First-principles data

Task: estimate the EAM (force field) result for CoAg (space group P-6m2).
Answer: elastic tensor component C44 37.50 GPa

Task: estimate the PBEsol+D3 result for trigonal Te (space group P3₁21) (remark: doubtful).
Answer: elastic tensor component C44 61.29 GPa, isotropic Poisson ratio (VRH) 0.238, longitudinal acoustic velocity (polycrystalline average) 3.632 km s⁻¹, transverse elastic wave velocity in the polycrystal 2.128 km s⁻¹ and Θ_D (elastic) 222.1 K
As measured, Te (P3121) has a C44 of 31.3 GPa (single crystal, 295 K, sound velocity), a Poisson's ratio of 0.33 (hexagonal), a longitudinal speed of sound of 2610 m/s, a transverse speed of sound of 1.41 km/s (polycrystal, 98% dense, ultrasonic pulse-echo) and a Debye temperature of 153 K (low temperature limit).

Task: estimate the PET-MAD-S 1.6+D3(BJ) (machine-learned potential) result for trigonal SSe₃SnTi (space group P3m1).
Answer: elastic tensor component C44 11.42 GPa and isotropic Poisson ratio (VRH) 0.251

Q: What does EAM (force field) give for rhombohedral CoCu₂Pt (space group R3m)?
A: The elastic tensor component C44 is 40.36 GPa, the isotropic Poisson ratio (VRH) is 0.358, the longitudinal acoustic velocity (polycrystalline average) is 3.990 km s⁻¹, the transverse elastic wave velocity in the polycrystal is 1.875 km s⁻¹ and the Θ_D (elastic) is 271.9 K.